Simulation summary

Compound; Symmetry; Case; Functional; Bulk modulus B0 [GPa]; measured
ZnLa; Pm-3m; -; DFT-PBEsol; 52; -
antiperovskite Sc3BPb; -; -; PET-OMAD-S (machine-learned potential); 80; -
carobbiite (KF); -; P = 5 GPa; PET-OMAD-S (machine-learned potential); 57; KF (Fm-3m) at ambient pressure: bulk modulus = 31.7 GPa
cubic SrF2; Fm-3m; -; PET-OMAD-S (machine-learned potential); 74; bulk modulus = 69.9 GPa
trigonal Mg3Sb2; P-3m1, no. 164; -; PET-OMAD-S (machine-learned potential); 45; bulk modulus = 38 GPa (trigonal CaAl2Si2-type, 300 K, equation of state fit to powder XRD)
CsCl-type RuSc; -; -; DFT-PBEsol; 157; -
antiperovskite Ca3NBi; Pm-3m; -; PET-OMAD-S (machine-learned potential); 59; -
hexagonal ordered Si0.5Ge0.5; P-6m2, no. 187; -2.4% isotropic strain within the (10-10) plane; DFT-PBEsol; 95; -
trigonal GaScYN3; P3m1, no. 156; -; DFT-PBEsol; 195; -
tetragonal Al4AsBi3; P-4m2, no. 115; -; PET-MAD-S 1.6 (machine-learned potential); 49; -
hexagonal VWN2; P-6m2, no. 187; -; DFT-PBEsol; 376; -
NiAs-type TiAs; P63/mmc, no. 194; -; DFT-PBEsol; 127; -
rhombohedral ordered Ga0.5Al0.5N; R3m, no. 160; -; DFT-PBEsol; 195; -
tetragonal SnNaSi; P4/nmm, no. 129; -; DFT-PBEsol; 32; -
KBiS2; R-3m; -; DFT-PBEsol; 42; -
tetragonal ordered Mg0.5Hg0.5S; P-4m2, no. 115; -; DFT-r2SCAN; 59; -
D022 TiAl3; I4/mmm; -; DFT-PBEsol; 112; bulk modulus = 97 GPa (ultrasonic pulse echo)
trigonal ordered Sn0.25Si0.75; P3m1, no. 156; -2.4% isotropic strain within the (0001) plane; DFT-PBEsol; 86; -
CaF2-type Ga2Pt; -; -; WC; 118; -
tetragonal PdCu2H2; I4/mmm, no. 139; -; DFT-PBEsol; 159; -
monoclinic ordered Zn0.5Cd0.5Se; Cm, no. 8; -; DFT-PBEsol; 57; -
cubic AuPt3; Pm-3m, no. 221; -; DFT-PBEsol; 258; -
zinc-blende ZnS; F-43m; -; DFT (LDA); 88; bulk modulus = 76.9 GPa (zincblende, experimental value quoted from literature)
orthorhombic InI; Cmcm, no. 63; P = 3 GPa; DFT-PBEsol; 37; -
cubic Zn3BeTe4; P-43m, no. 215; -; DFT-PBEsol; 53; -
rutile SnO2; -; -1.5% isotropic strain within the (001) plane; DFT-PBEsol; 212; unstrained SnO2 (cassiterite, P42/mnm): bulk modulus = 200 GPa (isothermal)
B1 BaSe; -; -; DFT-PBEsol; 40; bulk modulus = 39.6 GPa (298 K, isothermal)
Ti2VCN2; P3m1; -; PET-OMat-S (machine-learned potential); 266; -
tetragonal HfGeO4; I41/a, no. 88; -; DFT-PBEsol; 236; bulk modulus = 242 GPa
half-Heusler SnNiHf; -; -; DFT-PBEsol; 141; -
hcp Cd; -; -; DFT-PBEsol; 59; bulk modulus = 47 GPa
delta′-LiAl3; Pm-3m; -; DFT-r2SCAN; 70; -